Compound & Symmetry & Case & Theory & Remark & Result & lab value \\
\hline
Li$_2$Mo$_2$O$_5$(SeO$_3$)$_2$ & Pmn2$_1$, orthorhombic & - & vdW-DF-cx & - & heat of formation -1.67 eV atom⁻¹ & - \\
ZrSeS & P3m1 & - & BEEF-vdW & - & a 3.754 angstrom; unit cell dimension c 6.489 angstrom & - \\
brucite (Mg(OH)$_2$) & - & geometry optimized at the r²SCAN-D4 level & r²SCAN & of the electrons alone, at long wavelengths & optical index n 1.59; optical birefringence 0.00397 & refractive index 1.57 (brucite, at 589 nm, single listed value), size of the birefringence 0.021 (brucite, optically positive) \\
CeOs$_4$P$_{12}$ & Im$\bar{3}$, cubic & - & B3LYP & - & calculated direct gap E$_g$^dir 0.63 eV & optical gap 0.3 eV (filled skutterudite, optical) \\
spinel-type K$_2$Zn(CN)$_4$ & - & - & revPBE & - & modulus of elasticity in shear (isotropic) 4.70 GPa; tensile modulus (isotropic) 12.6 GPa; isotropic Poisson's ratio 0.345; C11 20.9 GPa; C12 10.0 GPa; C13 10.0 GPa & - \\
AuBe5-type ZrNi5 & F-43m & - & revTPSS & - & heat of formation -0.32 eV atom⁻¹ & formation enthalpy -210 kJ/mol \\
C15 GdIr$_2$ & - & - & r2SCANh & - & a 7.552 angstrom & a = 7.55 Å (C15 Cu2Mg type) \\
hexagonal Na$_3$Sb & - & cell and ions relaxed in r2SCAN+rVV10 & HSE06 & - & calculated E$_g$ 1.04 eV & band gap 1.1 eV (hexagonal, Na3As type, n-type) \\